Task: estimate the DFT-PBEsol result for CaMgCo₄S₈ (F4̄3m, cubic).
Answer: mixing enthalpy with respect to Fd3̄m MgCo₂S₄ and Fd3̄m CaCo₂S₄ 6.303 meV/atom

Task: estimate the MACE-MPA-0 (machine-learned potential) result for the (112̄0) facet of alumina (R3m, rhombohedral) (7.6 Å thin film).
Answer: surface energy γ 1.4 J/m2
When Al2O3 (phase not stated) is measured, the mean surface energy is 0.905 J/m² (face).

Task: estimate the DFT-PBEsol result for the (110) surface of Ta (Im-3m) (18.5 Å film).
Answer: nearest-neighbor distance averaged over all atoms 2.804 angstrom, slab thickness between the outermost nuclei 16.07 angstrom and shortest interatomic distance d_min 2.765 angstrom

Q: What does DFT-PBE give for PtPdGeSi (P2₁/m, monoclinic)?
A: The average DOS within approximately ±0.4 eV of the Fermi level is 0.283 states/eV per atom.

Task: estimate the PET-OMAD-S (machine-learned potential) result for the (010) surface of In2GaAlAs4 (Cm) (10.5 Å film).
Answer: surface energy γ 0.6 J/m2

Task: estimate the DFT (LDA) result for the (112̄0) facet of Ti₂NP (R3̄m, rhombohedral) (6.4 Å thin film) (remark: doubtful: it includes the strain energy of another functional's geometry).
Answer: surface energy γ 2.2 J/m2

Q: What does TPSS give for a neutral interstitial hydrogen atom in Al₈As₇Sb (Pm, monoclinic) (32-atom supercell) (remark: doubtful)?
A: The total spin magnetic moment of the cell is 0.238 μ_B and the largest local spin magnetic moment μ_spin is 0.029 μ_B.

Task: estimate the PBE+D3(BJ) result for AsP₃ (Cm, monoclinic).
Answer: mixing energy relative to P and As in the Cmce structure 31.97 meV/atom

Task: estimate the DFT (r2SCAN) result for the (101̄0) facet of InGaAlAs₃ (P6₃mc, hexagonal) (3.5 Å thin film).
Answer: VBM depth below vacuum 5.3 eV

Q: What does PET-OMat-S+D3(BJ) (machine-learned potential) give for Hg3Zn2SeTe4 (Cm)?
A: The bulk modulus K is 44 GPa.

Q: What does DFT-PBE give for the (100) facet of MgZnO₂ (Pmn2₁, orthorhombic) (6.6 Å thin film)?
A: The nearest-neighbor distance averaged over all atoms is 1.925 angstrom, the slab thickness between the outermost nuclei is 5.004 angstrom and the shortest interatomic distance d_min is 1.889 angstrom.

Q: What does DFT-PBE give for InAlAsSb (R3m, rhombohedral)?
A: The length of lattice vector a is 4.394 angstrom, the unit cell dimension c is 21.42 angstrom, the density is 4.707 g/cc, the nearest-neighbor distance averaged over all atoms is 2.585 angstrom and the mean separation ⟨d⟩ between aluminum and its 4 closest neighbors is 2.639 angstrom.

Q: What does PBE+D3(BJ) give for rocksalt lanthanum arsenide?
A: The ΔE_f is -1.6 eV atom⁻¹.
Experimentally, it has a formation enthalpy of -73 kcal/mol (NaCl structure).

Task: estimate the DFT-PBE result for Ge₅C (P1̄, triclinic).
Answer: average DOS within approximately ±0.4 eV of the Fermi level 0.105 states/eV per atom

Task: estimate the DFT-PBE result for CdSb4 (P21/c).
Answer: shortest interatomic distance d_min 2.876 angstrom

Q: What does optB88-vdW give for the (100) surface of TaW5 (P2/m) (8.2 Å film)?
A: The average DOS within approximately ±0.2 eV of the Fermi level is 0.830 states/eV per atom.

Task: estimate the WC result for a thin film exposing the (0001) face of Fe₃Sn (film thickness ~8 Å).
Answer: calculated electronic band gap 0.0 eV

Q: What does DFT (r2SCAN) give for arsenic at the silicon position (site 4 of 5) in Si₅C₃ (Pm, monoclinic) (1 of 20 replaced)?
A: The average DOS within approximately ±0.4 eV of the Fermi level is 0.136 states/eV per atom.

Task: estimate the r²SCAN+D3(BJ) result for hafnium tetrachloride (P2/c, monoclinic).
Answer: volume per atom 27 A^3/atom
Experiment gives it a volume of 27.35 Å³/atom (diffraction).

Task: estimate the DFT-PBEsol result for a two-dimensional (2D) nanosheet of Sn₂Ge₂TeSe₃ (remark: doubtful).
Answer: VBM depth below vacuum 4.1 eV

Task: estimate the DFT (LDA) result for yttrium tantalate (P2/c, monoclinic).
Answer: length of lattice vector a 5.047 angstrom, unit-cell edge length b 5.334 angstrom, unit cell dimension c 5.227 angstrom, density 7.929 g/cc, nearest-neighbor distance averaged over all atoms 1.956 angstrom and β angle of the conventional unit cell 96.44 °
Experimentally, YTaO4 (P2/c) has a = 5.109, c = 5.296 Å (powder, synchrotron X-ray diffraction, on the paper's own axes). Experimentally, YTaO4 (M' monoclinic, P2/c) has a density of 7.55 g/cm³ (lightly doped phosphor).

Q: What does PBE+D3(BJ) give for antimony at the selenium position in 2H beta-gallium selenide (1 of 16 replaced) (remark: doubtful)?
A: The unit cell dimension c is 15.83 angstrom.

Q: What does r²SCAN+rVV10 give for Na₂BaMgN₂O₈ (P3̄, trigonal) (remark: doubtful: it includes the strain energy of another functional's geometry)?
A: The ΔE_f is -1.5 eV atom⁻¹.

Task: estimate the PW91 result for potassium tantalate (R3̄, rhombohedral).
Answer: volume per atom 16 A^3/atom
Experiment gives KTaO3 (Pm-3m) a volume of 12.69 Å³/atom (298 K, diffraction).